Simulation summary

Formula, Symmetry, Case, Theory, Remark, Result, experiment
NbRuCo3Cu3, P-4m2, -, DFT-PBEsol, -, density of states N(E) averaged over approximately E_F ± 0.2 eV 0.961 states/eV per atom; degree of spin polarisation around E_F -40.37 %; maximum atom-resolved spin moment 1.230 μB, -
Ag5PS4Cl2, Amm2, -, GLLB-SC, -, electron band mass 0.25 m₀, -
HfWTi2O8, "Pmmm, No. 47", -, DFT-PBEsol, doubtful, density of states N(E) averaged over approximately E_F ± 0.4 eV 0.400 states/eV per atom; degree of spin polarisation around E_F 31.01 %, -
NbW6, Fmmm, "+1% uniaxial strain along [001], other dimensions held", PET-OMat-S (machine-learned potential), -, energy difference ΔE with respect to the unstrained lattice 2.124 meV/atom; σ_uniaxial (tensile > 0) 4.131 GPa, -
ordered W0.5Mo0.5N, "P-6m2, No. 187", -, DFT-PBE, -, density of states N(E) averaged over approximately E_F ± 0.2 eV 0.546 states/eV per atom; average v_F 6.151 10⁵ m/s, -
KRbVF6, "F-43m, No. 216", -, DFT-PBEsol, -, density of states N(E) averaged over approximately E_F ± 0.2 eV 0.840 states/eV per atom; degree of spin polarisation around E_F 100 %; maximum atom-resolved spin moment 0.951 μB, -
InSb-IV, "Cmcm, No. 63", -, DFT-PBEsol, -, distance from Sb to its farthest first-shell neighbor 3.641 Å, -
ordered In0.5Al1.5O3, "Cm, No. 8", -, DFT-PBEsol, -, electron band mass 0.34 m₀, -
Cr, Im-3m, -, DFT-PBEsol, -, volume per atom 11.1 Å3/atom, volume 11.99 Å³/atom (diffraction)
HfSiC2, "P3m1, No. 156", -, DFT-PBE, doubtful, harmonic average of the effective mass of holes over crystal directions 1.394 m₀, -
Ag2NiGe, P3m1, at 5 GPa, DFT-PBE, -, volume per atom 15.3 Å3/atom, -
Y3BiO4Se2, Amm2, "+1% biaxial strain in the (010) plane, other dimensions held", r2SCAN+rVV10, "doubtful: the k-points may have missed a band edge, or a crossing of bands", calculated band gap E_g 2.12 eV, -
NaLiFe2F6, Amm2, +0.5% uniaxial strain along [100], PBEsol+U, -, magnetic moment 0.80 μB per atom, -
LuIn2Si, "P4/mmm, No. 123", -, DFT-PBE, -, enthalpy of formation -0.23 eV/atom, -
orthorhombic GeS, "Pnma, No. 62", -, DFT (LDA), -, electron band mass 0.19 m₀, -
ordered Ga0.5Al1.5O3, "R-3, No. 148", -, CHGNet 0.3.0 (machine-learned potential), -, volume per atom 9.7 Å3/atom, -
cubic LaAlO3, Pm-3m, +1.5% uniaxial strain along [111], DFT (LDA), -, energy difference ΔE with respect to the unstrained lattice 2.827 meV/atom; σ_uniaxial (tensile > 0) 5.834 GPa, -
Tl2Ga2SeTe3, "Fmm2, No. 42", -, PET-OMat-S (machine-learned potential), -, enthalpy of formation -0.42 eV/atom, -
RuCu2Al, "Fm-3m, No. 225", -, DFT-PBE, -, density of states N(E) averaged over approximately E_F ± 0.2 eV 0.623 states/eV per atom; average v_F 3.668 10⁵ m/s, -
WMo4As3P2, "Cm, No. 8", (010) in-plane biaxial strain of +1%, DFT-PBE, -, volume per atom 15.8 Å3/atom, -
Mn3FeNi12, "P4/mmm, No. 123", -, SevenNet-l3i5 (machine-learned potential), -, enthalpy of formation -0.09 eV/atom, -
BaSrHfSnO6, "F-43m, No. 216", -, HSE06@PBE, -, calculated direct band gap 5.884 eV, -
ordered Ge0.9Si0.1, "R3m, No. 160", (0001) in-plane biaxial strain of -1%, Tersoff (force field), -, volume per atom 22.0 Å3/atom, -
Hf3Zr3SiC2N3, Cm, +1.6% biaxial strain in the (001) plane, PET-OMat-S (machine-learned potential), -, energy difference ΔE with respect to the unstrained lattice 7.774 meV/atom; mean in-plane stress (negative in compression) 5.650 GPa, -